Computed values

| Compound | Symmetry | Theory | V(300 K) from r2SCAN with phonon contributions [Å³/atom] | lab value |
|---|---|---|---|---|
| HfZr2N4 | Fd-3m, No. 227 | r²SCAN, at 300 K with vibrations | 13.61 | - |
| Al3BS6 | P63 | r²SCAN, at 300 K with vibrations | 23.22 | - |
| ScAlO3 | C2/m | r²SCAN, at 300 K with vibrations | 11.33 | ScAlO3 (Pnma): volume 9.30 Å³/atom (293 K, diffraction) |
| BeTe (beryllium telluride) | F-43m, No. 216 | r²SCAN, at 300 K with vibrations | 22.92 | - |
| weberite Naples yellow | Ima2, No. 46 | r²SCAN, at 300 K with vibrations | 14.21 | volume 13.93 Å³/atom (diffraction) |
| YAl(BO3)2 | R-3, No. 148 | r²SCAN, at 300 K with vibrations | 9.83 | - |
| BeAlB3O7 | P-43m, No. 215 | r²SCAN, at 300 K with vibrations | 8.15 | - |
| RhIrB2 | P-6m2, No. 187 | r²SCAN, at 300 K with vibrations | 10.40 | - |
| YCoC | P42/mmc, No. 131 | r²SCAN, at 300 K with vibrations | 15.40 | - |
| CrZrV2O6 | R3, No. 146 | r²SCAN, at 300 K with vibrations | 10.80 | - |
| La3Si6N11 | P4bm, No. 100 | r²SCAN, at 300 K with vibrations | 12.71 | volume 12.59 Å³/atom (293 K, diffraction) |
| beta-brass (CuZn) | Pm-3m, No. 221 | r²SCAN, at 300 K with vibrations | 12.66 | volume 12.77 Å³/atom (diffraction) |
| ScNb3O6 | P6322 | r²SCAN, at 300 K with vibrations | 11.99 | - |
| Lu2ZrO5 | Cmcm, No. 63 | r²SCAN, at 300 K with vibrations | 15.05 | - |
| Cu2MgHfO4 | P2/m, No. 10 | r²SCAN, at 300 K with vibrations | 12.57 | - |
| Y4Ga2O9 | P21/c, No. 14 | r²SCAN, at 300 K with vibrations | 14.15 | - |
| Cu3Si (tricopper silicide) | P63/mmc, No. 194 | r²SCAN, at 300 K with vibrations | 11.84 | - |
| CoB (cobalt monoboride) | Pnma, No. 62 | r²SCAN, at 300 K with vibrations | 7.64 | volume 7.86 Å³/atom (diffraction) |
| Zn4Be3Si3O13 | P-43n, No. 218 | r²SCAN, at 300 K with vibrations | 10.92 | - |
| ScSbO4 | P2/c | r²SCAN, at 300 K with vibrations | 11.76 | - |
| TbReCo | Imma | r²SCAN, at 300 K with vibrations | 17.41 | - |
| Sc8O | P-3m1, No. 164 | r²SCAN, at 300 K with vibrations | 22.07 | - |
| KNa4Ca4(AsO4)4F | I-4, No. 82 | r²SCAN, at 300 K with vibrations | 13.63 | - |
| Mg4CdS5 | P3m1, No. 156 | r²SCAN, at 300 K with vibrations | 23.39 | - |